kolbeckite (ScPO4·2H2O): theory against experiment

Density: lab: 2.35 g/cm³ (kolbeckite, measured specific gravity); 2.39 g/cm³ (kolbeckite); 2.36 g/cm³ (kolbeckite) | calculated: r2SCAN+rVV10 2.39 g/cm³; r2SCAN 2.35 g/cm³
Volume: lab: 10.27 Å³/atom (293 K, diffraction) | calculated: r2SCAN 10.36 Å³/atom; r2SCAN+rVV10 10.2 Å³/atom; the RPA on the volume (on r2SCAN's orbitals) 10.32 Å³/atom
Formation energy: lab: -2421 kJ/mol for ScPO4(H2O)2, or -2.091 eV/atom (formation enthalpy, 298 K) | calculated: r2SCAN -2.101 eV/atom; r2SCAN+rVV10 -2.133 eV/atom